Calculated properties

[PW91] NaSbTe2 (R-3m): calculated widest gap near the Fermi level = 0.728 eV, calculated gap between filled and empty levels = 0.728 eV [experiment: NaSbTe2 (alloy, Fm-3m): band gap 0.47 eV]
[HSE] Mg2BiVO6 (Pnma): calculated widest gap near the Fermi level = 4.531 eV, calculated gap between filled and empty levels = 4.531 eV
[revPBE+D3(BJ)] ordered Rb0.5K0.5H (R-3m), Ba_K, site fraction 1/7 (remark: doubtful: the moment doesn't fit the electron count, so bands are partly filled on this k-mesh): calculated widest gap near the Fermi level = 2.919 eV, calculated gap between filled and empty levels = 0.000 eV
[GGA-PBE] ordered Ge1.5Si1.5N4 (Cc), Sb_Ge (site 2 of 3), site fraction 1/6: calculated widest gap near the Fermi level = 1.233 eV, calculated gap between filled and empty levels = 0.132 eV
[r²SCAN] InBPSb (R3m), v_In[0], 28-atom supercell (remark: doubtful): calculated widest gap near the Fermi level = 0.619 eV
[GGA-PBE] Na2CaOF2 (P4/mmm), v_Na[0], 24-atom supercell: calculated widest gap near the Fermi level = 2.792 eV, calculated gap between filled and empty levels = 0.000 eV
[r²SCAN] tetragonal silicon(IV) sulfide (I-42d), v_S[0], 24-atom supercell: calculated widest gap near the Fermi level = 3.112 eV, calculated gap between filled and empty levels = 3.112 eV
[PBE0] HfTiZr2Si4O16 (C2), v_O[0] (site 3 of 8), 24-atom supercell (remark: doubtful): calculated widest gap near the Fermi level = 2.702 eV
[GGA-PBE] gamma-trisilicon tetranitride (Fd-3m), Al_Si (6-fold site), site fraction 1/12 (remark: doubtful: the moment doesn't fit the electron count, so bands are partly filled on this k-mesh): calculated widest gap near the Fermi level = 2.999 eV, calculated gap between filled and empty levels = 0.000 eV [experiment: undoped Si3N4 (cubic spinel, Fd-3m): band gap 4.8 eV (powder, soft X-ray absorption and emission spectroscopy)]
[HSE06@PBE] GeSiN2O (Cc): calculated widest gap near the Fermi level = 5.603 eV, calculated gap between filled and empty levels = 5.603 eV
[TPSS] ScAlN2 (P4/mmm): calculated widest gap near the Fermi level = 0.726 eV, calculated gap between filled and empty levels = 0.726 eV
[LDA] ordered GaP0.5As0.5 (Cm), Sn_Ga (site 5 of 6), 5.56% Sn substitution: calculated widest gap near the Fermi level = 0.907 eV, calculated gap between filled and empty levels = 0.000 eV [experiment: undoped GaP0.5As0.5 (alloy, F-43m): band gap 2.0 eV (300 K)]
[HSE] SnSSe (P3m1), N_S (site 1 of 2), site fraction 1/8 (remark: doubtful): calculated widest gap near the Fermi level = 0.666 eV [experiment: SnSSe (alloy, P-3m1): band gap 1.59 eV (nanostructure, diffuse reflectance)]
[HSE06@PBE] α-trigermanium tetranitride: calculated widest gap near the Fermi level = 3.684 eV, calculated gap between filled and empty levels = 3.684 eV
[HSEsol] ScSb3Te6 (Cm): calculated widest gap near the Fermi level = 0.578 eV, calculated gap between filled and empty levels = 0.578 eV
[HSE06@PBE] ordered W0.75Mo0.25Se2 (P-6m2): calculated widest gap near the Fermi level = 1.349 eV, calculated gap between filled and empty levels = 1.349 eV
[r²SCAN] Mg2ZnO3 (P21/m): calculated widest gap near the Fermi level = 3.873 eV, calculated gap between filled and empty levels = 3.873 eV
[GGA-PBE] Pb3ZrTi2O9 (P4mm), v_O[0] (site 6 of 6), 30-atom supercell (remark: doubtful): calculated widest gap near the Fermi level = 0.715 eV
[LAK] tetragonal zirconium(IV) oxide, Ta_Zr, 25% Ta substitution: calculated widest gap near the Fermi level = 3.842 eV, calculated gap between filled and empty levels = 0.032 eV [experiment: undoped ZrO2 (tetragonal, P42/nmc): band gap 5.8 eV]
[HSE] Li2Mn3NbO8 (C2/m) (remark: doubtful): calculated widest gap near the Fermi level = 1.881 eV
[revPBE] AuAlV2O7 (C2), W_V, site fraction 1/6: calculated widest gap near the Fermi level = 1.508 eV, calculated gap between filled and empty levels = 0.000 eV
[MS2] ordered CdS0.5Se0.5 (P3m1): calculated widest gap near the Fermi level = 1.015 eV, calculated gap between filled and empty levels = 1.015 eV
[GGA-PBEsol] ordered ZnS0.5Se0.5 (P-4m2), Bi_Se, doped at 1 in 8, biaxially strained by -0.8% in the (001) plane (remark: doubtful: the moment doesn't fit the electron count, so bands are partly filled on this k-mesh): calculated widest gap near the Fermi level = 0.673 eV, calculated gap between filled and empty levels = 0.000 eV
[r²SCAN] ordered Cd0.75Zn0.25S (P-43m): calculated widest gap near the Fermi level = 1.728 eV, calculated gap between filled and empty levels = 1.728 eV